Compound; Space group; Case; experiment; Theory; Remark; Average volume per atom [Å³ per atom]
NaPb3; Pm-3m; -; volume = 29.13 Å³/atom (diffraction); PET-MAD-S 1.6 (machine-learned potential); -; 29
barium dioxide (BaO2); Cmcm; -; BaO2 (I4/mmm): volume = 16.33 Å³/atom (diffraction); DFT (PBE); -; 22
Au4InP; F-43m; -; -; DFT (PBEsol); -; 19
RbV2O5; Pmmn; -; -; DFT (PBEsol); -; 15
gallium monophosphide (GaP); R-3m; -; GaP (F-43m): volume = 20.24 Å³/atom (diffraction); GFN1-xTB (tight binding); -; 24
CrFe2; Fmmm; -; -; DFT (PBEsol); not the ground state; 11
rutile titanium(IV) oxide; -; +0.75% uniaxial strain along [001]; unstrained TiO2 (P42/mnm): volume = 10.41 Å³/atom (diffraction); Buckingham (force field); -; 10
ordered Ge0.25Si0.75O2; Pmmm; +2.4% biaxial strain in the (001) plane; -; vdW-DF-cx; -; 9
ordered Hf0.5Zr0.5O2; I41/a; -; -; SevenNet-0 (machine-learned potential); -; 12
C2N2Se2Sr; C2/c; -; -; PET-MAD-S 1.6 (machine-learned potential); -; 21
alpha-cobalt metal; P63/mmc; -; volume = 11.08 Å³/atom (diffraction); EAM (force field); -; 11
WS3; P6/mmm; -; -; WC; -; 27
InO3Sc; P63/mmc; -; -; PET-MAD-S 1.6 (machine-learned potential); -; 13
Cu5Na3O4; Cm; -1.6% biaxial strain in the (001) plane; -; DFT (PBE); -; 14
cubic perovskite strontium tin oxide; -; -1% uniaxial strain along [001]; unstrained SrSnO3 (Pnma): volume = 13.07 Å³/atom (diffraction); DFT (PBE); -; 14
MoN2Nb; P-3m1; -1% biaxial strain in the (0001) plane; -; AM05; -; 10